Simulation summary

PBE predicts that ordered Cd<sub>0.2</sub>Zn<sub>0.8</sub>Se [I-4m2] (-1% uniaxial strain parallel to [001]) has a calculated energy band gap of 1.0 eV. In the lab, Cd0.2Zn0.8Se (alloy, zincblende, F-43m) shows a band gap of 2.37 eV (film, 300 K, spectroscopic ellipsometry). HSE06@PBE gives hexagonal WO3 [P6/mmm] (+4.5% shear strain between [11-20] and [1-100]) a calculated energy band gap of 2.1 eV. Experimentally, WO3 (hexagonal, P6/mmm) has an optical gap of 3.17 eV (nanostructure, hydrothermal nanosheet film grown with 20% ethanol, UV-Vis Tauc plot). PBE0@PBE gives Sr<sub>2</sub>OSe [R-3m] a calculated energy band gap of 3.8 eV. r2SCAN predicts that ordered In<sub>0.25</sub>Al<sub>0.75</sub>Sb [Pmm2] has a calculated energy band gap of 0.0 eV. LDA gives ordered Cs<sub>0.5</sub>Rb<sub>0.5</sub>Cl<sub>0.5</sub>I<sub>0.5</sub> [R3m] (cell parameters taken from CsKClI) a calculated energy band gap of 3.9 eV. BLYP predicts that In<sub>3</sub>P<sub>2</sub>Sb [Imm2] (shear strain of +2.25% between the [010] and [100] directions) has a calculated energy band gap of 0.0 eV. HSE06 gives ordered Zr<sub>0.75</sub>Ti<sub>0.25</sub>O<sub>2</sub> [I-42m] a calculated energy band gap of 5.0 eV. r2SCAN+rVV10 predicts that PbGe2C [P3m1] (at 6 GPa) has a calculated energy band gap of 0.0 eV. HSE06 predicts that ordered Ti<sub>0.5</sub>Zr<sub>0.5</sub>O<sub>2</sub> [Cmmm] has a calculated energy band gap of 3.7 eV. In experiments on Ti0.5Zr0.5O2 (alloy, Pbcn), the band gap is 3.65 eV (diffuse reflectance at room temperature). PBE+rVV10L gives Ba<sub>2</sub>TiTaO<sub>6</sub> [P4/mmm] ((001) in-plane biaxial strain of -3%, no out-of-plane cell relaxation) a calculated energy band gap of 0.0 eV. HSEsol predicts that cubic cesium silver antimony bromide has a calculated energy band gap of 1.6 eV. Measurements on it find a band gap of 1.64 eV (double perovskite, indirect). PBE gives Cu<sub>3</sub>Cd<sub>3</sub>P<sub>4</sub> [P-43m] (cell parameters taken from Cu<sub>3</sub>Zn<sub>3</sub>P<sub>4</sub>) a calculated energy band gap of 0.0 eV.